Simulation summary

When B1 BaO is calculated with PBE+D4, the calculated lowest direct bandgap is 2.023 eV. In experiments on BaO (Fm-3m), the smallest direct gap is 3.98 eV (NaCl type, single crystal, 2 K, direct gap at X point).
When orthorhombic ordered Mo0.75W0.25Te2 [Imm2] (+2% biaxial strain in the (010) plane) is calculated with DFT-LDA, the calculated lowest direct bandgap is 0.800 eV.
We ran HSE06@PBE on tetragonal Cs2BaPbCl6 [P4/mmm] and found that its calculated lowest direct bandgap is 3.583 eV.
We ran GGA-PBE on rhombohedral C3Si2 [R3m] (+1.5% biaxial strain in the (0001) plane, other dimensions held) and found that its calculated lowest direct bandgap is 1.607 eV.
When hexagonal ordered Ge0.5Si0.5C [P-6m2] (+1% uniaxial strain along [0001], other dimensions held) is calculated with vdW-DF-cx, the calculated lowest direct bandgap is 1.400 eV.
We ran PBE0@PBE on α-SnSe (-2.4% biaxial strain in the (100) plane) and found that its calculated lowest direct bandgap is 1.479 eV. When unstrained SnSe (orthorhombic layered, Pnma) is measured, the smallest direct gap is 1.06 eV (single crystal, 300 K, spectroscopic ellipsometry).
When orthorhombic Ba2ScNbO6 [Pmm2] (+2.4% biaxial strain in the (010) plane) is calculated with GGA-PBEsol, the calculated lowest direct bandgap is 1.581 eV.
We ran HSE06@PBE on cubic Cs2YAgF6 [Fm-3m] and found that its calculated lowest direct bandgap is 5.597 eV.
When rhombohedral In2GaAlS6 [R3] is calculated with TASK, the calculated lowest direct bandgap is 2.099 eV.
We ran GLLB-SC on hexagonal B2NP [P-6m2] (at 4 GPa) and found that its calculated lowest direct bandgap is 0.582 eV.
When InGaO3 [P63/mmc] is calculated with GLLB-SC, the calculated lowest direct bandgap is 3.397 eV. Experiment gives InGaO3 (β-Ga2O3 type, C2/m) a band gap of 3.3 eV (approximate).
We ran HSE06@PBE on GaAl3B2N6 [P3m1] and found that its calculated lowest direct bandgap is 4.887 eV.
We ran GGA-PBEsol on monoclinic MgCd2SeTe2 [Cm] (+3% uniaxial strain along [010]) and found that its calculated lowest direct bandgap is 0.977 eV.
When zinc blende BP (+2.4% biaxial strain in the (110) plane, other dimensions held) is calculated with GFN1-xTB (tight binding), the calculated lowest direct bandgap is 2.667 eV. As measured, BP (F-43m) has a smallest direct gap of 4.25 eV (film, photo- and electroreflectance).
When K3Sb2Cl9 [P321] is calculated with GGA-PBEsol, the calculated lowest direct bandgap is 2.572 eV.
We ran GGA-PBE on monoclinic Ag2In2SeTe3 [C2] (+1.2% biaxial strain in the (001) plane) (remark: doubtful: the gap is so narrow that the bands may be crossed or inverted) and found that its calculated lowest direct bandgap is 0.084 eV.
We ran GGA-PBE on TaNbO5 [Pmc21] (+0.75% uniaxial strain along [010]) and found that its calculated lowest direct bandgap is 2.694 eV.
When rhombohedral ZnSnO3 [R32] (+1.2% biaxial strain in the (0001) plane) is calculated with GGA-PBE, the calculated lowest direct bandgap is 1.062 eV. Experimentally, unstrained ZnSnO3 (R-3) has an optical gap of 3.7 eV (at an unstated temperature, by optical absorption).
When monoclinic ordered Sc0.5In0.5N [Cm] is calculated with HSE06 hybrid DFT, the calculated lowest direct bandgap is 2.565 eV.
We ran HSE06@PBE on Ga4Te2SeS [Pm] and found that its calculated lowest direct bandgap is 1.179 eV.
We ran HSEsol on cubic perovskite PbSnO3 [Pm-3m] (at 5 GPa) and found that its calculated lowest direct bandgap is 4.067 eV. Experiment gives PbSnO3 (Fd-3m) at ambient pressure a band gap of 2.8 eV (powder, UV-vis diffuse reflectance).
We ran HSE06@PBE on vacancy-ordered double perovskite Cs2SnBr6 (on the lattice of Cs2SnCl6) and found that its calculated lowest direct bandgap is 2.153 eV.
When Cd4Si3GeN8 [P1] is calculated with PBE0@PBE, the calculated lowest direct bandgap is 3.752 eV.
When cubic BiCl3 [Pm-3m] (-1% biaxial strain in the (001) plane) is calculated with GGA-PBEsol, the calculated lowest direct bandgap is 0.921 eV.
When cubic spinel Ge3N4 (+2% uniaxial strain along [110], other dimensions held) is calculated with HSE06 hybrid DFT, the calculated lowest direct bandgap is 2.827 eV.
When Cu3AsS4 [Pmn21] (+1.6% biaxial strain in the (001) plane) is calculated with PBEsol0, the calculated lowest direct bandgap is 1.604 eV. Experimentally, unstrained Cu3AsS4 (Pmn21) has a smallest direct gap of 1.44 eV (optical and photocurrent spectra).
When elpasolite Cs2LiYCl6 [Fm-3m] (-1% uniaxial strain along [110]) is calculated with optB88-vdW, the calculated lowest direct bandgap is 4.853 eV. In the lab, unstrained Cs2LiYCl6 (Fm-3m) shows a band gap of 7.5 eV (estimate from optical spectroscopy).
When rhombohedral InScO3 [R3c] is calculated with HSE06 hybrid DFT, the calculated lowest direct bandgap is 4.185 eV.
When 3C-SiC (at 10 GPa) is calculated with B3PW91, the calculated lowest direct bandgap is 6.416 eV. Experiment gives SiC (3C, F-43m) at ambient pressure a smallest direct gap of 6.0 eV (298 K).
When monoclinic GeSi11 [Cm] (+2.4% biaxial strain in the (001) plane) is calculated with HSE06@PBE, the calculated lowest direct bandgap is 1.325 eV.
We ran HSE06@PBE on defect chalcopyrite ZnGa2Se4 and found that its calculated lowest direct bandgap is 2.412 eV. As measured, it has a band gap of 2.2 eV (defect chalcopyrite, 298 K, approximate).
We ran TASK on Sc3BiO6 [R3] and found that its calculated lowest direct bandgap is 4.104 eV.